crystal; space group; case; theory; remark; result; experiment
threefold-coordinated Si atom bonded to two N and one O, close to the Si₂N₂O/Si(001) interface; -; 3.4 Å into the amorphous Si2N2O from interface 2, total charge 0, reaction: Si-H → bare Si + H on a nearby anion; r2SCAN + transition-state theory with a kT/h prefactor; "one path at one site in one model; a route with other bond changes is lower; not checked against measurements"; "log₁₀ of the forward reaction rate (s⁻¹) including zero-point energy at 125 °C -24.5; log₁₀ of the forward reaction rate (s⁻¹) including zero-point energy at 400 °C -9.0; log10 k_−1 (k_−1 in s⁻¹, reverse step, ZPE-corrected) at 125 °C 9.2; log10 k_−1 (k_−1 in s⁻¹, reverse step, ZPE-corrected) at 400 °C 10.9"; -
gas-phase reaction SiH2(CH3)2 → SiH(CH3)2 + H; -; -; r2SCAN-D4//PBE0-D3(BJ); not checked against measurements; ΔH_rxn at 298 K 372.7 kJ/mol; -
gaseous Al(vinyl)3⁺; -; doublet, cation of: trivinylaluminium; ωB97X-D3(BJ); -; "shortest center-to-ligand Al-C distance 1.891 angstrom; longest Al–C distance from the central atom to a ligand 1.971 angstrom; smallest C–Al–C bond angle 84 deg; ∠(C–Al–C)_max 142 deg"; -
cubic BAs; -; -; PBEsol (partly with r2SCAN force constants) + Boltzmann transport (3- and 4-phonon and isotope scattering); only informally compared with measurements; "κph at T = 200 K 2260 W/m-K; κph at room temperature 1260 W/m-K; κph at T = 400 K 776 W/m-K; κph at T = 600 K 386 W/m-K"; thermal conductivity = 1320 W/(m K) (295 K)
β-Ga₂O₃; -; nearest-neighbor N_{O}–Hᵢ pair, minimum-energy configuration at every charge state; DD-r2SCAN; not checked against measurements; "relaxation volume ΔV_rel of the 0 charge state 3.0 Å³; rate of change of formation energy with (001) in-plane biaxial tensile strain at charge 0 -32 meV/%; ∂E_form/∂ε for [100] uniaxial loading with free lateral relaxation, tensile strain positive, charge 0 6 meV/%"; -
Hf₂Si; No. 140; -; rev-vdW-DF2; -; "d_min(Hf-Hf) 2.902 angstrom; shortest Hf-Si interatomic distance 2.790 angstrom; d_min(Si-Si) 2.589 angstrom"; -
gas-phase ion-pair dissociation e⁻ + IrOCl → IrCl⁺ + O⁻ + e⁻; -; -; CCSD(T)//ωB97X-D3(BJ); "not checked against measurements; some of this molecule's thresholds have a large triples correction; spin-contaminated"; thermodynamic energy threshold E_thr at 0 K 13.13 eV; -
reaction Ir(EtCp)(cod)* → Ir(cod)* + (EtCp)* on Ir(111) precovered with 1.2 (EtCp) per nm²; -; 1.61 nm² cell, cod: 1,5-cyclooctadiene; harmonic transition-state theory on optB88-vdW//rev-vdW-DF2; "the same calculation in rev-vdW-DF2 missed its lab check on clean surfaces' barriers; the barrier may be too high, as the path starts above the reactants' lowest state; any barrier to entering the layer is left out; the saddle is mainly another motion than the bond's breaking; may be too fast, as any rise to the separated fragments isn't counted"; log10(reaction probability per collision from the gas) at 300 °C, site blocking by the layer ignored -2.2; -
Al(CH₃CH(CH₂)CH₃)Br(ad) → AlBr(ad) + CH₃CH(CH₂)CH₃(ad) (γ-TiAl(110) slab, Al termination); -; -; rev-vdW-DF2; -; "d(Al–C) at the transition state for the bond being cleaved 2.63 angstrom; abs(ν_imag) at the TS, rigid slab 42 cm-1; net atomic Bader charges summed over the adsorbate in the transition state -0.98 e; zero-point energy correction to the forward activation energy -0.02 eV"; -
GaN in the flat-layer P6_3/mmc-type hexagonal structure (planarity imposed), 8.33% of cation sites occupied by Y; -; wz (0001) in-plane lattice, ε∥ = -2%, 1 SQS, Ga₄₄Y₄N₄₈; DFT (PBEsol); not checked against measurements; energy relative to the wurtzite film 560.4 meV per formula unit; -
Si-O bond breaking by NH₃(aq) in SiO₂ modeled as a Si(OH)₂F-OSi(OH)₃ cluster; -; 3 additional explicit water molecules, 1 M etchant, associative mechanism; r2SCAN-D4/SMD//B3LYP-D4; this method missed its lab check; "Gibbs energy of the third reaction intermediate (adduct) minus the summed Gibbs energies of the individual reactants at 25 °C 69.8 kJ/mol; G(TS4) − G(separated reactants) for Si-O cleavage at 25 °C 77.5 kJ/mol; ΔG(separated reactants → product complex) at 25 °C 20.0 kJ/mol"; -
a-Al₂O₃ (7.2 OH/nm²); -; "reaction C3H9Si* + H2 → C3H10Si + H* at a full inhibitor layer of hexamethyldisilazane (bound by SiMe3(NHSiMe3) + H* → SiC3H9* + SiC3H11N; 2.7 per nm²), 1.11 nm² slab cell, gas phase at 10 Pa"; transition-state theory on rev-vdW-DF2//r2SCAN+rVV10; "r2SCAN+rVV10 missed its lab check on layers' densities and losses; one patch of a glass that a learned potential made; the slab has a lower form; with estimated vibrations"; "log10 of the net rate per site in s⁻¹ at 150 °C, ignoring competing reactions -24.4; log10 of the net rate per site in s⁻¹ at 250 °C, ignoring competing reactions -19.2; log10 of the net rate per site in s⁻¹ at 350 °C, ignoring competing reactions -15.8; log10 of the net rate per site in s⁻¹ at 450 °C, ignoring competing reactions -13.2"; -
gas-phase dissociative ionization e⁻ + Ge(tBu)Cl3 → Ge(tBu)Cl2⁺ + Cl + 2 e⁻; -; -; ωB97M-V//ωB97X-D3(BJ); not checked against measurements; thermodynamic energy threshold E_thr at 0 K 11.36 eV; -
gas-phase dissociation SiPh(OMe)⁻ → SiPh + OCH3⁻; -; -; ωB97M-V//ωB97X-D3(BJ); not checked against measurements; energy change on dissociation at 0 K 3.69 eV; -
the gas-phase reaction Rh(C5Me5)(chd) + H2 → RhH(chd) + C5Me5H; -; chd: 1,3-cyclohexadiene; r2SCAN-D4//PBE0-D3(BJ); "not checked against measurements; the saddle lies below the separated products; oxidative addition wasn't searched"; one-step barrier height in enthalpy at 298 K with respect to the free reactants 158.7 kJ/mol; -
gas-phase reaction AlI3 + H2O → AlI2(OH) + HI; -; -; PBE0-D3(BJ); not checked against measurements; "heat of reaction at 298 K (ΔH, negative if exothermic) 18.3 kJ/mol; reaction entropy at 298 K and 1 bar 13 J/(mol K)"; -
4H-SiC; No. 186; Zn_{Si}, 4H polytype, charge -1, spin 1/2, on the hexagonal site of Si, about Cs symmetry, nucleus: C with 3 Si at 1.85 to 1.86 Å and 1 Zn at 2.17 Å, with the most spin; r2SCAN on HSE06 geometries; in a test radical the isotropic part was over 25% off the all-electron value; "¹³C Fermi contact term a 78.3 MHz; dipolar ¹³C hyperfine coupling constant T (A∥ = a_iso + 2T) 43.5 MHz"; -
Si(001) surface with a 2×1 surface unit cell and Cl termination; -; "reaction SiH4(g) + Cl* → SiH3* + HCl(g) (exchange with a surface group; the two bonds swap partners) at a surface Ge atom next to Si, lateral cell area of 2.36 nm²"; r2SCAN+rVV10; "not checked against measurements; a higher saddle may lie on the way; other bonds change too; the saddle covers only a later part of the step"; "forward reaction barrier from the adsorbed state 1.59 eV; transition-state energy relative to the separated reactants 1.46 eV; barrier for the back reaction of the adsorbed products 1.13 eV"; -
gaseous HfCpH2; -; name: (cyclopentadienyl)dihydridohafnium; ωB97M-V//ωB97X-D3(BJ); a ground state's spin is unsure; energy change of the anion on relaxation from the neutral geometry -0.07 eV; -
the gas-phase dissociation Sn(OEt) → Sn + OEt; -; -; r2SCAN-D4//ωB97X-D3(BJ); "not checked against measurements; an atom's spin-orbit lowering may be too small; a structure keeps a stray imaginary mode"; bond dissociation energy (BDE) at 0 K 3.04 eV; -
H_i defect in amorphous In-Ga-Zn oxide, cation ratio In:Ga:Zn = 2:1:1; -; -; hybrid DFT (HSE06); "a learned potential made the glass; not checked against measurements; in r2SCAN it would probably ionise first at some sites"; σ(Ea,min) over sites for a single metal-to-metal H hop, q = -1 0.29 eV; -
dissociation of adsorbed SiClF₃ into SiF₃* and Cl* on Si-terminated Mo₅Si₃(110); -; -; r2SCAN+rVV10//rev-vdW-DF2; not checked against measurements; energy of reaction with all species adsorbed separately -1.40 eV; -
NH₂/NH-terminated β-Si₃N₄(0001) with 6.0 NH₂ nm⁻² and 6.0 NH nm⁻²; -; "C atom (bonded to 3 H and C; one of 3 alike) of intact adsorbed AlEt3, surface coverage 0.67 nm⁻²"; HSE06 ΔSCF on r2SCAN+rVV10 geometries; not checked against measurements; C 1s chemical shift ΔEb against C with 3 H and one C as neighbours in a free triethylaluminium (TEAl) molecule -2.08 eV; -
MoO + S channel of gas-phase MoOS dissociation; -; -; PBE0-D3(BJ)//ωB97X-D3(BJ); not checked against measurements; bond dissociation energy (BDE) at 0 K 4.68 eV; -
Si(001) surface with a 2×1 surface unit cell and H termination; -; "reaction Si3H8(g) + H* → SiH3* + Si2H6(g) (exchange with a surface group; the molecule's Si atom gives one of its own H atoms to the leaving group, and takes the surface's) at a surface Si atom, lateral cell area of 2.36 nm²"; rev-vdW-DF2//r2SCAN+rVV10; not checked against measurements; "forward reaction barrier from the adsorbed state 1.75 eV; transition-state energy relative to the separated reactants 1.30 eV; barrier for the back reaction of the adsorbed products 1.83 eV; overall barrier height, largest energy difference between any state and a later, higher one, counting desorption 1.75 eV"; -
a-InGaZnO₄ obtained at a quenching rate of 270 K ps⁻¹; -; "H atom (neighbours Ga at 1.63 Å (which has 3 O), In at 2.29 Å (4 O), In at 2.34 Å (5 O); nearest O at 2.64 and 2.65 Å) at an O vacancy holding one H (charge +1; as H on metal; the missing O was bonded to 2 In, 1 Ga and 1 Zn; nearest metals Ga at 1.8 Å, In at 2.2 Å, In at 2.3 Å, Zn at 2.4 Å and In at 3.6 Å)"; HSE06 on r2SCAN geometries; "such values missed their lab check, which had only other elements; a learned potential made the glass"; "nuclear quadrupole coupling constant C_Q of ²H 0.060 MHz; ηQ 0.16"; -
dissociative attachment process e + GeHFCl → Cl⁻ + GeHF in the gas phase; -; -; CCSD(T)//ωB97X-D3(BJ); not checked against measurements; thermodynamic energy threshold E_thr at 0 K -1.02 eV; -
GaAl7N8; Cm; interstitial Na, an ordered alloy; DD-RSH-CAM; "the carriers may be the host's own; a lower state may be missing; a further charge may be stable; this method missed its lab check"; sole stable charge state 1 e; -
Ni₅Al₃; No. 65; V_{Al}, 4-fold site of point symmetry m2m, a axis shorter than b axis; RPBE + dilute-defect thermodynamics; the same calculation in r2SCAN missed its lab check on diffusion in compounds; "Arrhenius formation energy at 300 °C at exact stoichiometry 1.73 eV; E_f^eff (300 °C, 0.2 at.% excess Al) 1.99 eV; E_f^eff (300 °C, 0.2 at.% excess Ni) 1.48 eV"; -
clean (001)-oriented C54 TiSi₂ surface; -; C atom (bonded to 3 H and In, and to Ti of the surface) of intact adsorbed InMe3, surface coverage 0.64 nm⁻²; RPBE ΔSCF on r2SCAN+rVV10 geometries; "its lab check passed, but had no case like this; the thin slab distorts; the surface is metastable, as it has a lower form; at best metastable, as a reacted form is lower"; C 1s core-level binding energy relative to EF (calibrated against one experimental peak) 283.59 eV; -
the aqueous cleavage of the Si-O bond of Si(OH)2F-OSiH3 (a cluster model of SiO2) by water (helped by acetic acid); -; 3 further explicit waters, etchant at 1 mol/L, associative path; ωB97M-V/C-PCM//B3LYP-D4; this method missed its lab check; "G(TS4) − G(separated reactants) for Si-O cleavage at 25 °C 56.3 kJ/mol; ΔG(separated reactants → product complex) at 25 °C 29.4 kJ/mol"; -
amorphous oxide with a metal composition of In:Ga:Zn = 3:1:2; -; O atom (bonded to 2 In and 1 Zn at 1.92 to 2.11 Å), quenched, defect-free, sample ID 6; HSE06 on r2SCAN geometries; "such values missed their lab check; a learned potential made the glass"; C_Q (e²qQ/h) of ¹⁷O 5.56 MHz; -